We ran revPBE0 on Rb2CsNbO4 (I-4) and found that its computed band-gap energy is 5.64 eV.

When MgPbSn2Se4 (P2/m) is calculated with MACE-MPA-0 (machine-learned potential), the formation energy is -0.62 eV/atom.

When Cd2Mg5S7 (R3m) is calculated with DFT-r2SCAN, the me* is 0.29 m_0.

When VBr3 (vanadium(III) bromide) (C2/m) is calculated with r2SCAN+D3(BJ), the density ρ is 4.458 g/cc, the nearest-neighbor distance averaged over all atoms is 2.533 angstrom, the length of lattice vector a is 6.368 angstrom, the b-axis lattice constant is 11.06 angstrom, the length of lattice vector c is 6.490 angstrom and the lattice angle β of the conventional cell is 108.7 °. When VBr3 (BiI3 type, R-3) is measured, the density is 4.2 g/cm³ (298 K, pycnometer).

We ran DFT-PBEsol on V3Mn2Al (P4/mmm) and found that its K0 is 206 GPa.

We ran rev-vdW-DF2 on Hf2Zr2S7Se (P3m1) and found that its photon energy at which the absorption coefficient reaches 10 μm⁻¹ is 1.497 eV, its spectral reflectance at 589 nm is 38.70 %, its refractive index at 589 nm is 3.742, its k at 589 nm is 1.389, its refractive index at 193 nm is 1.887 and its k at 193 nm is 1.986.

We ran vdW-DF2 on SiHBr3 (P63) (at p = 2 GPa) and found that its mean atomic volume is 26.9 Å^3/atom.

When Ni2FeCo (I-4m2) is calculated with DFT (LDA), the mean atomic volume is 10.2 Å^3/atom.

When ZnPtSn (F-43m) is calculated with DFT-PBEsol, the elastic stiffness c44 is 28.85 GPa, the Hill-averaged Poisson ratio is 0.408, the longitudinal sound velocity vl (polycrystalline) is 3.753 km s⁻¹, the transverse elastic wave velocity in the polycrystal is 1.480 km s⁻¹ and the θD from the mean sound velocity is 186.2 K.

We ran PET-MAD-S 1.6 (machine-learned potential) on Mo4N3 (C2/m) and found that its shear modulus (VRH average) is 141.2 GPa, its Young's modulus E in the Hill approximation is 364.5 GPa, its Hill-averaged Poisson ratio is 0.291, its longitudinal sound velocity vl (polycrystalline) is 7.162 km s⁻¹, its transverse elastic wave velocity in the polycrystal is 3.891 km s⁻¹ and its θD from the mean sound velocity is 584.1 K.

We ran PBEsol+DMFT on TiInSn (Cmcm) (keeping the ZrInSn lattice) and found that its highest long-lived on-site d-electron moment in the paramagnetic (PM) phase is 0.297 Bohr magnetons, its maximum equal-time d-shell moment is 1.718 Bohr magnetons and its quasiparticle mass enhancement is 1.276.

We ran DFT-r2SCAN on Pb2CdSnTe4 (Cccm) (-1.6% uniaxial strain along [100]) and found that its d_max from Sn to its first coordination shell is 3.179 angstrom and its mean strain normal to the load axis is 0.488 %.

When Y3Ru2Sn (P4/mmm) is calculated with DFT-HSE06, the mean atomic volume is 21.6 Å^3/atom.

We ran DFT-HSE06 on Nb2TaAu2 (I4/mmm) and found that its K0 is 197 GPa.

We ran PET-OMAD-S (machine-learned potential) on Nb3Au2 (I4/mmm) (uniaxial strain ∥ [001]: +1.5%) and found that its mean atomic volume is 17.3 Å^3/atom. In the lab, unstrained Nb3Au2 (I4/mmm) shows a volume of 17.34 Å³/atom (diffraction).

When CuAl2AsSe2 (I-4m2) is calculated with PET-MAD-S 1.6 (machine-learned potential), the K0 is 67 GPa.

We ran BLYP+D3 on Lu2Si2S7 (C2/m) and found that its computed direct band gap is 1.757 eV.

We ran DFT-HSE06 on Mg4Zn4Se7Te (P3m1) and found that its computed band-gap energy is 1.61 eV.

When Ti2VAu (P42/mmc) is calculated with DFT-PBEsol (remark: without LO-TO splitting), the ω_max(Γ) is 355 1/cm.

When C34H28N4 (C2/m) (at p = 6 GPa) is calculated with r2SCAN+D3(BJ)-ATM, the mean atomic volume is 7.7 Å^3/atom. Measurements on C34H28N4 (C2/m) at ambient pressure find a volume of 10.25 Å³/atom (296 K, diffraction).

When ZrCo7 (P-6m2) (on the lattice of TiCo7) is calculated with DFT-r2SCAN, the total magnetic moment per atom is 1.20 μB/atom.

When ThCr2Si2-type NpCo2Si2 is calculated with rMS-RPBEl (remark: not the ground state), the average DOS within approximately ±0.2 eV of the Fermi level is 1.325 states/eV per atom, the spin polarisation near the Fermi level is 68.12 % and the highest spin magnetic moment among all atomic sites is 3.309 Bohr magnetons.

When MgCd2ZnTe4 (P3m1) is calculated with DFT-PBEsol, the me* is 0.09 m_0.

When Co2B (dicobalt boride) (P63/mmc) is calculated with DFT-PBEsol, the computed band-gap energy is 0.00 eV. Measurements on Co2B (I4/mcm) find a band gap of 0 eV (a metal, no gap).